DFT results

At the HSE06 hybrid DFT level, tetragonal Hg₂GeTe₄ (space group I4̄, tetragonal) (+1.12% shear strain between [001] and [100]) shows a calculated Eg of 0.84 eV. When unstrained Hg2GeTe4 (I-4) is measured, the band gap is 0.4 eV (polycrystal, Goldsmid-Sharp estimate from the measured Seebeck maximum).